Computed values

| crystal | symmetry | case | functional | result | experimental value |
|---|---|---|---|---|---|
| HBO2 | R3 | gap: G0W0 | the Bethe-Salpeter equation (on r2SCAN's bands) | binding energy of the lowest singlet exciton by the Bethe-Salpeter equation 1.030 eV; height of the first bright exciton above the lowest singlet 0.000 meV; separation of the lowest singlet from the first that isn't dark 0.000 meV; total oscillator strength of the first bright exciton 1.22 per nm³; best-polarised oscillator strength of the first bright exciton 3.7 per nm³; height of the lowest singlet exciton above the lowest triplet 118.0 meV | - |
| Rb2ZrBr6 | Fm-3m | - | r2SCAN+rVV10 | static dielectric constant 7.8 | - |
| KBaSeCl | R3m, rhombohedral | - | vdW-DF-cx | calculated band gap 2.16 eV | - |
| Sm3TaO7 | Amm2 | - | GGA-PBEsol | volume 13.8 Å³ per atom | - |
| La2MgO4 | Cmce, orthorhombic | - | LDA | density 6.63 g/cm³ | - |
| CuBe2InTe4 | I-4, tetragonal | - | a learned potential, harmonic, on a structure that the potential relaxed and DFT didn't | lowest optical phonon at Γ (negative if imaginary) by a learned potential 61 cm⁻¹; highest phonon at Γ without the LO shift by a learned potential 493 cm⁻¹; lowest phonon among the waves that double the cell (negative if imaginary) by a learned potential 47 cm⁻¹; most imaginary phonon (negative, or 0 if there is none) by a learned potential 0 cm⁻¹; top of the phonon spectrum by a learned potential 499 cm⁻¹; mean phonon frequency by a learned potential 201 cm⁻¹ | - |
| BaNi2Sn | P63/mmc, hexagonal | - | r²SCAN | formation energy -0.30 eV per atom | - |
| ScTa2C3 | P-3m1, trigonal | - | GGA-PBEsol | density 10.88 g/cm³; states at Fermi level 0.25 per eV per atom | - |
| Cu9Ga13S24 | P-4, tetragonal | - | HSE06+D3 | calculated least direct gap 1.75 eV; density 4.34 g/cm³; energy above competing phases 4 meV/atom | - |
| BaSbSe2I | Cmcm, orthorhombic | gap: HSE06, wavelength: 589, thickness: 500 | PBE with independent particles and HSE06's gap | electronic permittivity by independent particles 7.40 | - |
| LaRh3B2 | P6/mmm, hexagonal | - | linear response in r2SCAN | electron-phonon coupling λ in r2SCAN 0.85 | electron–phonon coupling constant = 0.43 (hexagonal kagome-layered structure, by McMillan's formula, heat capacity with McMillan formula) |
| CaLaN2H | R3m, rhombohedral | - | a learned potential, harmonic, on a structure that the potential relaxed and DFT didn't | lowest optical phonon at Γ (negative if imaginary) by a learned potential 129 cm⁻¹; highest phonon at Γ without the LO shift by a learned potential 3275 cm⁻¹; lowest phonon among the waves that double the cell (negative if imaginary) by a learned potential 66 cm⁻¹; most imaginary phonon (negative, or 0 if there is none) by a learned potential 0 cm⁻¹; top of the phonon spectrum by a learned potential 3276 cm⁻¹; mean phonon frequency by a learned potential 529 cm⁻¹ | - |